Compound & Symmetry & Case & Theory & Remark & Result & experiment \\
\hline
Zn4SeTe2S & Cm & +1.6% uniaxial strain along [001] & Stillinger-Weber (force field) & - & strain energy 1.669 meV atom⁻¹; uniaxial tensile stress (negative in compression) 1.323 GPa & - \\
CdZn$_{2}$SeTe$_{2}$ & P3m1 & +1.5% uniaxial deformation along [11$\bar{2}$0], cell otherwise fixed & Stillinger-Weber (force field) & - & strain energy 1.604 meV atom⁻¹; uniaxial tensile stress (negative in compression) 1.225 GPa & - \\
RhNiAgTi$_{3}$ intermetallic & Amm2 & - & BEEF-vdW & - & density of states within about 0.2 eV of the Fermi energy 1.420 states/eV per atom & - \\
stannite Cu2HgGeS4 & I-42m & -1% uniaxial strain along [100] & HSE06 & - & calculated minimum direct band gap 1.203 eV; strain energy 0.323 meV atom⁻¹; uniaxial tensile stress (negative in compression) -0.507 GPa & unstrained Cu2HgGeS4 (high-temperature orthorhombic, Pmn21): band gap 1.6 eV \\
Ti3CoS6 & R-3 & - & r2SCAN & - & unit-cell edge length a 5.851 Å; c-axis lattice parameter 16.70 Å; mass per unit volume 3.974 g/cm³; mean distance to the closest neighbouring atom 2.354 Å & - \\
TiNb4C4 & I4/m & - & HSE03 & - & calculated bandgap 0.00 eV & - \\
Ca$_{3}$SiO & Imma & uniaxially strained by +2% along [100] & HSE06 & - & calculated bandgap 0.55 eV & unstrained Ca3SiO (Imma): band gap 0.87 eV (powder, diffuse reflectance) \\
Hf$_{3}$Ti$_{2}$Se$_{9}$Te & P3m1 & uniaxially strained by -4.5% along [11$\bar{2}$0] & HSE06+D3(BJ) & doubtful: the average over energy may be far from the value at the Fermi level itself, and can even change the other way & density of states within about 0.4 eV of the Fermi energy 0.133 states/eV per atom & - \\
manganese zinc fluoride (MnZnF$_{4}$) & Pnc2 & - & r²SCANh & not the ground state & calculated bandgap 3.19 eV & - \\
VPt$_{2}$S$_{2}$Se$_{4}$ & P$\bar{3}$m1 & AFM, alternating (0001) planes & rev-vdW-DF2 & - & total magnetic moment per atom 0.00 μ_B/atom & - \\
FeNiCu$_{2}$ intermetallic & P4mm & - & optPBE-vdW & - & orbital magnetic moment μ$_{L}$ of the most magnetic species 0.068 Bohr magnetons & - \\
SnZn$_{5}$Se$_{3}$TeS$_{2}$ & Cm & - & optB88-vdW & - & density of states within about 0.4 eV of the Fermi energy 0.148 states/eV per atom & - \\
VSe (vanadium monoselenide) & P6$_{3}$/mmc & (0001)-plane biaxial strain: -2% & r²SCAN+SOC & not the ground state & total magnetic moment per atom 1.50 μ_B/atom & - \\
Ni$_{2}$PdSn$_{4}$ intermetallic & R$\bar{3}$m & - & r2SCAN & - & heat of formation -0.27 eV per atom & - \\
CoGaAl intermetallic & P4$_{2}$/mmc & - & BEEF-vdW & - & C$_{33}$ 290.6 GPa; C$_{44}$ 59.44 GPa; ν$_{VRH}$ 0.255; speed of sound (longitudinal, polycrystalline) 6.054 km s⁻¹; transverse elastic wave velocity in the polycrystal 3.473 km s⁻¹; Θ$_{D}$ (elastic) 464.4 K & - \\
InAl3SbAs3 & P3m1 & - & LDA & doubtful: the gap is so narrow that the bands may be inverted & harmonic mean of the directional hole effective masses 0.129 m₀ & - \\